{"compound": "NaNCO", "space_group": "R3m, no. 160", "system": "[0001] axis strained uniaxially by +1.6%", "method": "DFT (LDA)", "calculated band gap E_g [eV]": 4.31}
{"compound": "germanium oxide", "space_group": "C2/c, no. 15", "method": "PBE0@PBE", "calculated min. direct gap [eV]": 6.035, "experiment": "GeO2 (rutile, P42/mnm): band gap 4.68 eV"}
{"compound": "CoNi3Ge2Si2", "space_group": "Pm, no. 6", "system": "biaxial ε_∥ = -2.25%, (001) plane", "method": "DFT-PBE", "longest Ge–X distance (X = first-shell neighbor) [Å]": 2.662, "lattice strain Δd/d_0 of the (001) planes [%]": 2.292}
{"compound": "In2GaAlSb4", "space_group": "P3m1, no. 156", "method": "DFT-PBE", "second-order elastic constant C44 [GPa]": 18.80}
{"compound": "Tb2Fe8Co6Tl3", "space_group": "R-3m", "method": "DFT-PBE", "enthalpy of formation [eV/atom]": 0.29}
{"compound": "SnPtS4", "space_group": "P2/m, no. 10", "system": "biaxial ε_∥ = -1%, (001) plane", "method": "PBE+D3(BJ)", "calculated min. direct gap [eV]": 1.054}
{"compound": "TiNbW2S4Se4", "space_group": "P-6m2, no. 187", "method": "DFT (LDA)", "density of states N(E) averaged over approximately E_F ± 0.4 eV [states/eV per atom]": 0.433}
{"compound": "Pb3C5", "space_group": "Cm, no. 8", "method": "rev-vdW-DF2", "calculated band gap E_g [eV]": 0.00}
{"compound": "brunogeierite (GeFe2O4)", "system": "at 3 gigapascals", "method": "DFT-PBE", "volume per atom [Å³/atom]": 10.6, "experiment": "GeFe2O4 (Fd-3m) at ambient pressure: volume 10.63 Å³/atom (diffraction)"}
{"compound": "Mn2Fe2PtNi3", "space_group": "Amm2", "method": "PET-OMat-S (machine-learned potential)", "volume per atom [Å³/atom]": 12.4}
{"compound": "ScAl3N4", "space_group": "Pm, no. 6", "method": "DFT-PBE", "enthalpy of formation [eV/atom]": -1.41}
{"compound": "PbSi2C2Sn", "space_group": "P3m1, no. 156", "method": "DFT-PBEsol", "density of states N(E) averaged over approximately E_F ± 0.4 eV [states/eV per atom]": 0.240}
{"compound": "MgAg2In", "space_group": "Fm-3m", "system": "-3% uniaxial strain along [111]", "method": "PET-MAD-S 1.6 (machine-learned potential)", "volume per atom [Å³/atom]": 18.5}
{"compound": "PtNiGe", "space_group": "Pm, no. 6", "system": "[001] axis strained uniaxially by +1%", "method": "DFT-PBEsol", "density of states N(E) averaged over approximately E_F ± 0.2 eV [states/eV per atom]": 0.270, "energy relative to the unstrained structure [meV per atom]": 0.409, "axial stress under uniaxial loading (tensile positive) [GPa]": 1.031}
{"compound": "In2Ga2As3Sb", "space_group": "Pm, no. 6", "method": "DFT-PBEsol", "a [Å]": 5.956, "cell length b [Å]": 4.218, "c [Å]": 8.517, "density [g/cm3]": 5.553, "average nearest-neighbor distance [Å]": 2.528, "β (conventional cell) [deg]": 90.09}
{"compound": "Co2AuNiAs2", "space_group": "P-62m, no. 189", "method": "DFT (LDA)", "remark": "doubtful: it includes the strain energy of another functional's geometry", "enthalpy of formation [eV/atom]": 0.21}
{"compound": "AuTe2I", "space_group": "Pmma, no. 51", "system": "biaxial ε_∥ = -1%, (001) plane", "method": "DFT-PBE", "energy relative to the unstrained structure [meV per atom]": 0.926, "mean in-plane stress σ_∥ (positive = tensile) [GPa]": -0.506}
{"compound": "ZnHgI4", "space_group": "P-4m2, no. 115", "system": "[100] axis strained uniaxially by -0.8%", "method": "DFT (LDA)", "calculated min. direct gap [eV]": 1.599}
{"compound": "CaMg2As2", "space_group": "P-3m1, no. 164", "method": "WC", "calculated band gap E_g [eV]": 1.21}
{"compound": "Ti3Ta2Nb2N7", "space_group": "R3m, no. 160", "method": "PET-OMAD-S (machine-learned potential)", "second-order elastic constant C44 [GPa]": 188.0, "Voigt-Reuss-Hill Poisson ratio ν_VRH": 0.299, "longitudinal wave velocity of the polycrystalline aggregate [km s⁻¹]": 7.012, "transverse acoustic velocity v_T in polycrystalline form [km s⁻¹]": 3.755, "Debye temperature from elastic constants [K]": 579.7}
{"compound": "Mg14ZnIn", "space_group": "Amm2, no. 38", "method": "PET-OMat-S (machine-learned potential)", "G_H [GPa]": 17.00, "Hill Young's modulus E_H [GPa]": 43.77, "Voigt-Reuss-Hill Poisson ratio ν_VRH": 0.287, "longitudinal wave velocity of the polycrystalline aggregate [km s⁻¹]": 4.846, "transverse acoustic velocity v_T in polycrystalline form [km s⁻¹]": 2.646, "Debye temperature from elastic constants [K]": 312.4}
{"compound": "Ga2SeS", "system": "sheet", "method": "DFT-PBE", "remark": "doubtful", "CBM depth below vacuum [eV]": 4.10}
{"compound": "AgMo3", "space_group": "P4/mmm, no. 123", "method": "EAM (force field)", "remark": "doubtful: it relaxed to a cell whose proportions differ from the given one's by over 8%", "volume per atom [Å³/atom]": 16.2}
{"compound": "MnTi2PbO6", "space_group": "R3, no. 146", "method": "DFT (LDA)", "remark": "doubtful", "harmonic average of the effective mass of holes over crystal directions [m₀]": 3.836}